| crystal | symmetry | functional | volume [Å³/atom] | lab value |
|---|---|---|---|---|
| orthorhombic Ti₂ZnN | Cmcm | DFT (PBEsol) | 12.3 | - |
| cubic Be₃HgSe₄ | P4̄3m | SCAN | 19.8 | - |
| monoclinic ordered Mo₀.₅W₀.₅Ni₄ | P2/m | EAM (force field) | 12.3 | - |
| trigonal MgCu₂Zn₃O₆ | P31m | SevenNet-0 (machine-learned potential) | 12.2 | - |
| tetragonal CaZnSi₂N₄ | I4̄ | PBE0 | 11.2 | - |
| triclinic AlGaNb₂O₈ | P1̄ | r2SCAN meta-GGA | 10.3 | - |
| trigonal Zr₆CO₂ | P3̄1m | SevenNet-0 (machine-learned potential) | 16.6 | - |
| monoclinic Au₄Ag₂Cd₃ | C2/m | PET-OMat-S (machine-learned potential) | 19.3 | - |
| tetragonal Pd₂Au₂Bi | P4/mbm | DFT (PBEsol) | 18.3 | - |
| monoclinic Pb₂HfZr₅O₁₄ | Pm | r2SCAN meta-GGA | 14.8 | - |
| HoAsO4 | I41/amd | SevenNet-0 (machine-learned potential) | 13.4 | - |
| kesterite copper zinc silicon sulfide | - | PET-OMAD-S (machine-learned potential) | 17.6 | Cu2ZnSiS4 (Pmn21): volume 18.26 Å³/atom (296 K, diffraction) |
| SiGe2 | C2221 | PET-OMAD-S (machine-learned potential) | 19.2 | - |
| Fe3Co5Ni2 | Cm | MACE-MPA-0 (machine-learned potential) | 11.3 | - |
| FeCoRh2As4 | Cc | r2SCAN meta-GGA | 14.4 | - |
| Pt3Ni7 | Pmm2 | PET-OMat-S (machine-learned potential) | 12.4 | - |
| CoCu6Al | R-3m | DFT (PBEsol) | 11.6 | - |
| tetragonal Au₄In₅Sn₃ | I4̄2m | DFT (PBEsol) | 23.8 | - |
| monoclinic AgAu₃Sb₄Te₄ | Cm | DFT (PBEsol) | 26.1 | - |
| Pd14BiPbAs4 | Cmmm | DFT (PBEsol) | 16.5 | - |
| Na2HgF4 | C2/m | DFT (PBEsol) | 15.0 | - |
| triclinic Y₆S₃Te₂Se₄ | P1 | rev-vdW-DF2 | 28.5 | - |
| Sn2BiSbSe6 | R3 | PBEsol+D3(BJ) | 26.3 | - |
| CoRuCuAl3 | I4/mmm | PET-OMat-S (machine-learned potential) | 12.8 | - |
| Lu3Au5 | P-62m | PET-OMAD-S (machine-learned potential) | 20.6 | - |
| orthorhombic Ca₆Zn₅Sn | Immm | r2SCAN+D3(BJ) | 24.4 | - |
| alpha-tin(II) sulfide | - | r2SCAN+rVV10 | 24.6 | volume 24.31 Å³/atom (diffraction) |
| rock-salt barium monoxide | Fm3̄m | r2SCAN meta-GGA | 21.3 | - |
| orthorhombic lithium indium telluride (LiInTe₂) | Pnnm | HSE06 hybrid DFT | 27.3 | - |
| tetragonal UNI | P4/nmm | DFT (PBEsol) | 23.1 | volume 24.43 Å³/atom (diffraction) |
| tetragonal CsAgO | I4/mmm | DFT-LDA | 25.2 | volume 26.96 Å³/atom (diffraction) |
| tetragonal Ti₄Ag₇Au | I4mm | EAM (force field) | 17.4 | - |